Task: estimate the PET-OMAD-S (machine-learned potential) result for SrPbCr2O8 (I-4m2, tetragonal).
Answer: elastic constant C44 19.34 GPa, Poisson's ratio (Hill average) 0.362, longitudinal speed of sound in a polycrystal 4.256 km/s, transverse speed of sound in a polycrystal 1.981 km/s and elastic Debye temperature 267.2 K

Task: estimate the DFT-PBEsol result for Ce2O3 (P-3m1) (-3% biaxial strain in the (11-20) plane).
Answer: magnetic moment 0.40 μB/atom

Q: What does DFT-PBEsol give for ZnSnBi2 (Pmmn, orthorhombic) (+2% strain applied along the [001] axis)?
A: The density of states within about 0.2 eV of the Fermi level is 0.468 states/eV per atom, the energy relative to the unstrained cell is 0.910 meV/atom and the uniaxial stress, positive in tension is 0.489 GPa.

Task: estimate the optB86b-vdW result for Anh-B (Mg14Si5O24) (under biaxial strain of +1% in the (001) plane).
Answer: computed smallest direct gap 4.930 eV

Task: estimate the BEEF-vdW result for Hf2ZrMoSe8 (C2/m, monoclinic).
Answer: magnetic moment 0.13 μB/atom

Task: estimate the hybrid DFT (HSE06) result for Ga3AlP2As2 (Fmm2).
Answer: longest distance from P to its first shell of neighbours 2.385 Å

Task: estimate the DFT (r2SCAN) result for Ti8Ni (I4/mmm, tetragonal).
Answer: formation energy 0.02 eV/atom

Q: What does hybrid DFT (HSE06) give for CrPt4CoP (P4/mmm, tetragonal)?
A: The computed band gap is 0.00 eV.

Q: What does DFT (r2SCAN) give for Sr2SnH8 (C2/m, monoclinic) (under biaxial strain of +2% in the (001) plane)?
A: The energy relative to the unstrained cell is 1.875 meV/atom and the mean in-plane stress, positive in tension is 1.168 GPa.

Q: What does DFT (r2SCAN) give for Sn3GeTe4 (P2/c) (+1.5% uniaxial strain along [001])?
A: The volume is 31.6 Å³/atom.

Q: What does DFT (r2SCAN) give for Y4SnPTe2 (P2/m, monoclinic)?
A: The density of states within about 0.2 eV of the Fermi level is 0.286 states/eV per atom.

Task: estimate the hybrid DFT (HSE06) result for Cd5ZnSe5Te (P3, trigonal).
Answer: computed smallest direct gap 1.518 eV

Q: What does DFT (r2SCAN) give for Zr2Co3Ni (R-3m) (+0.75% biaxial strain in the (10-10) plane)?
A: The lattice constant c is 11.89 Å, the density is 8.536 g/cm³, the mean distance to the nearest neighbour is 2.561 Å, the shortest distance from Zr to its first shell of neighbours is 2.832 Å, the longest distance from Zr to its first shell of neighbours is 2.990 Å and the strain normal to the (10-10) plane is -0.600 %.

Task: estimate the LDA (VWN) result for Sb (Im-3m, cubic) (under 4 GPa pressure).
Answer: density of states within about 0.2 eV of the Fermi level 0.599 states/eV per atom and mean Fermi velocity 14.58 10⁵ m/s

Task: estimate the DFT (r2SCAN) result for Ti3Ag3Ni2 (R-3m).
Answer: formation energy 0.15 eV/atom

Task: estimate the HSEsol result for C14H12N2S4 (P-1, triclinic).
Answer: computed band gap 1.59 eV

Task: estimate the LAK result for CClN (Pmmn, orthorhombic) (under 1.5 GPa pressure) (remark: doubtful).
Answer: hole mass (harmonic mean over directions) 3.541 m_e

Q: What does DFT-PBEsol give for a freestanding sheet of ThNI?
A: The mean in-plane Young's modulus of the sheet is 127.7 N/m.

Task: estimate the DFT (r2SCAN) result for rhombohedral perovskite LaAlO3 (remark: doubtful: two programs disagree under PBEsol).
Answer: elastic constant C11 333.1 GPa and elastic constant C12 171.0 GPa
When it is measured, the C11 is 337 GPa (Brillouin scattering and ultrasound) and the C12 is 151 GPa (Brillouin scattering and ultrasound).

Task: estimate the WC result for MgSnTe2 (P4/nmm, tetragonal) (remark: doubtful).
Answer: refractive index at 589 nm 4.053

Q: What does DFT-PBEsol give for Lu2CS (R-3m, rhombohedral) (keeping the Y2CS lattice)?
A: The density of states within about 0.2 eV of the Fermi level is 0.054 states/eV per atom.

Q: What does DFT (r2SCAN) give for a sheet of HfSSe?
A: The computed smallest direct gap is 1.984 eV.

Q: What does r2SCAN+D3(BJ) give for C4N5S3 (P-1, triclinic) (+1% strain applied along the [010] axis)?
A: The volume is 13.6 Å³/atom.
Experiment gives unstrained C4N5S3 (P-1) a volume of 14.26 Å³/atom (293 K, diffraction).

Q: What does PET-OMat-S (machine-learned potential) give for TaRuCo2 (I4/mmm, tetragonal) (+1.6% biaxial strain in (001), no Poisson relaxation)?
A: The energy relative to the unstrained cell is 10.97 meV/atom and the mean in-plane stress, positive in tension is 8.123 GPa.

Task: estimate the PBE0 result for RbSbTe2 (R3m, rhombohedral).
Answer: computed band gap 1.70 eV

Q: What does DFT-PBEsol give for Lu5Se4O (I4/mmm, tetragonal)?
A: The lowest optical phonon at the zone centre (negative if imaginary) is 36.20 cm⁻¹.

Task: estimate the hybrid DFT (HSE06) result for KRhSe2 (R-3m, rhombohedral) (+1% strain applied along the [0001] axis).
Answer: electron effective mass 0.31 m_e

Task: estimate the r2SCAN+rVV10 result for GePb8C3 (P3m1) (+1% biaxial strain in the (0001) plane).
Answer: volume 26.5 Å³/atom

Q: What does BEEF-vdW give for HfTa2VC3 (R3m) (+2% biaxial strain in the (0001) plane, other dimensions held)?
A: The density of states within about 0.2 eV of the Fermi level is 0.762 states/eV per atom, the energy relative to the unstrained cell is 14.65 meV/atom and the mean in-plane stress, positive in tension is 9.338 GPa.

Task: estimate the r2SCAN+SOC result for NbTa2Ge2Si4 (Fmm2, orthorhombic).
Answer: density of states within about 0.2 eV of the Fermi level 0.277 states/eV per atom

Q: What does HSE06+D3 give for CO2 (P42/mnm, tetragonal) (under 1 GPa pressure)?
A: The lowest optical phonon at the zone centre (negative if imaginary) is 101.3 cm⁻¹.

Task: estimate the SOGGA11 result for Ruddlesden-Popper Sr2TiO4 (I4/mmm, tetragonal) (under +1.5% shear between [110] and [001]) (remark: doubtful).
Answer: hole mass (harmonic mean over directions) 1.815 m_e